{"compound": "monoclinic In3Al2P5", "space_group": "C2/m, #12", "method": "PET-OMat-S (machine-learned potential)", "bulk modulus [GPa]": 81}
{"compound": "Pd5AuIn4", "space_group": "P4/mmm", "system": "+3% biaxial strain in the (100) plane, other dimensions held", "method": "DFT (PBEsol)", "density of states within about 0.2 eV of the Fermi level [states/eV per atom]": 0.383, "energy relative to the unstrained cell [meV/atom]": 25.40, "mean in-plane stress, positive in tension [GPa]": 7.556}
{"compound": "AgCo3Al4", "space_group": "P4/mmm", "method": "r²SCAN+rVV10", "density of states within about 0.2 eV of the Fermi level [states/eV per atom]": 0.445}
{"compound": "orthorhombic TiSi3O8", "space_group": "Cmmm, #65", "method": "rigid-ion Morse (force field)", "volume [Å³ per atom]": 8.9}
{"compound": "hexagonal copper chromium disulfide (CuCrS2)", "space_group": "P63/mmc, #194", "method": "DFT (PBEsol)", "volume [Å³ per atom]": 17.6, "expt.": "CuCrS2 (R3m): volume = 16.35 Å³/atom (diffraction)"}
{"compound": "Be2GeSiAs4", "space_group": "I-4", "method": "DFT (r2SCAN)", "hole mass (harmonic mean over directions) [m_e]": 0.219}
{"compound": "monoclinic Ir7Al3", "space_group": "C2/m, #12", "method": "DFT (r2SCAN)", "density of states within about 0.2 eV of the Fermi level [states/eV per atom]": 0.467}
{"compound": "tetragonal Mg2Sc2Ti", "space_group": "I4/mmm, #139", "method": "PBEsol+DMFT", "largest lasting moment of a d shell in the paramagnet [μB]": 0.257, "largest instantaneous moment of a d shell [μB]": 1.709, "mass enhancement of the quasiparticles": 1.105}
{"compound": "TcPdO4", "space_group": "P21/c", "method": "PBEsol+DMFT", "calculated band gap [eV]": 0.00}
{"compound": "SnGeSe2", "space_group": "C2/m", "system": "+2% uniaxial strain along [0001], other dimensions held", "method": "DFT (r2SCAN)", "calculated band gap [eV]": 0.00}
{"compound": "orthorhombic ZnSnAsP", "space_group": "I212121, #24", "method": "evGW@r²SCAN", "calculated band gap [eV]": 1.18}
{"compound": "rhombohedral In3Bi3Se7S", "space_group": "R3m, #160", "system": "+0.75% biaxial strain in the (11-20) plane", "method": "DFT (PBEsol)", "volume [Å³ per atom]": 29.6}
{"compound": "monoclinic Sr2MgO2I2", "space_group": "C2/m, #12", "method": "DFT (PBEsol)", "transverse speed of sound in a polycrystal [km/s]": 1.941, "elastic Debye temperature [K]": 222.7}
{"compound": "trigonal LaNaSeSO8", "space_group": "P3m1, #156", "method": "DFT (r2SCAN)", "remark": "doubtful", "mean electron mass [electron masses]": 0.96}
{"compound": "trigonal LuInCr2O8", "space_group": "P-3m1, #164", "method": "DFT (r2SCAN)", "hole mass (harmonic mean over directions) [m_e]": 1.413, "shear modulus (Hill average) [GPa]": 16.95, "Young's modulus (Hill average) [GPa]": 42.39, "elastic constant C11 [GPa]": 83.87, "elastic constant C12 [GPa]": 37.35}
{"compound": "HgBiP", "space_group": "R3m", "method": "SevenNet-0 (machine-learned potential)", "remark": "doubtful: it relaxed to a cell whose proportions differ from the given one's by over 8%", "volume [Å³ per atom]": 29.4}
{"compound": "trigonal SrY2S3", "space_group": "P-3m1, #164", "system": "P3m1 order with 33% unlike pairs", "method": "hybrid DFT (HSE06)", "calculated band gap [eV]": 0.00}
{"compound": "hexagonal Hf4MgC2As", "space_group": "P-6m2, #187", "system": "+1.6% uniaxial strain along [0001], other dimensions held", "method": "DFT (PBEsol)", "calculated band gap [eV]": 0.00}
{"compound": "tetragonal Hf6TiMnPd4", "space_group": "I4mm, #107", "system": "+4.5% shear strain between [110] and [001]", "method": "mBEEF", "remark": "not the ground state; doubtful", "density of states within about 0.4 eV of the Fermi level [states/eV per atom]": 0.694, "spin polarisation near the Fermi level [%]": 0.70, "largest spin moment on one atom [μB]": 3.728}
{"compound": "rhombohedral Nb3Cr3Ge2", "space_group": "R32, #155", "method": "PET-OMat-S (machine-learned potential)", "shear modulus (Hill average) [GPa]": 76.52, "Young's modulus (Hill average) [GPa]": 201.7, "elastic constant C11 [GPa]": 286.0, "elastic constant C12 [GPa]": 141.6, "elastic constant C13 [GPa]": 131.0, "elastic constant C33 [GPa]": 285.6}
{"compound": "Ti2Sn", "space_group": "P63/mmc", "method": "DFT (LDA)", "density of states within about 0.2 eV of the Fermi level [states/eV per atom]": 0.605}
{"compound": "Ca8Te3SeCl8", "space_group": "C2/m", "method": "DFT (r2SCAN)", "calculated band gap [eV]": 2.21}
{"compound": "chalcopyrite zinc silicon phosphide", "system": "+0.8% biaxial strain in the (001) plane", "method": "DFT (LDA)", "calculated band gap [eV]": 1.13, "expt.": "unstrained ZnSiP2 (I-42d): band gap = 2.2 eV (approximate value)"}
{"compound": "rhombohedral ZnGaSbS", "space_group": "R3m, #160", "method": "CAM-B3LYP", "calculated band gap [eV]": 3.22}
{"compound": "hexagonal BaGe3O4", "space_group": "P-62c, #190", "method": "DFT (PBEsol)", "mean electron mass [electron masses]": 0.50}
{"compound": "orthorhombic RuGa2", "space_group": "Fddd, #70", "method": "hybrid DFT (HSE06)", "calculated smallest direct gap [eV]": 1.534}
{"compound": "monoclinic Co6PtNi", "space_group": "C2/m, #12", "system": "-1.2% uniaxial strain along [100]", "method": "DFT (PBEsol)", "lattice constant a [Å]": 7.796, "lattice constant b [Å]": 3.565, "lattice constant c [Å]": 7.110, "density [g/cm³]": 11.42, "mean distance to the nearest neighbour [Å]": 2.422, "shortest distance from Ni to its first shell of neighbours [Å]": 2.425}
{"compound": "Kr", "space_group": "Fm-3m", "method": "DFT (r2SCAN)", "mean electron mass [electron masses]": 0.53, "expt.": "Kr (solid, Fm-3m): electron mass = 0.5 m_e (from Wannier series of methyl iodide impurity, impurity absorption spectra)"}
{"compound": "cubic NaMoTl2F6", "space_group": "Fm-3m, #225", "method": "PBEsol+SOC", "largest spin moment on one atom [μB]": 2.495, "largest orbital moment on one atom, in size [μB]": 0.072}
{"compound": "monoclinic Fe7Co2Al3", "space_group": "C2/m, #12", "method": "PET-OMat-S (machine-learned potential)", "remark": "without LO-TO splitting", "top optical phonon [cm⁻¹]": 371}
{"compound": "InGaZnO4", "space_group": "R3m", "method": "hybrid DFT (HSE06)", "calculated smallest direct gap [eV]": 3.010, "expt.": "InGaZnO4 (R-3m): band gap = 3.27 eV (powder, optical gap)"}
{"compound": "tetragonal ScAuAg", "space_group": "P4/mmm, #123", "method": "DFT (PBEsol)", "lowest optical phonon at the zone centre (negative if imaginary) [cm⁻¹]": 73.35}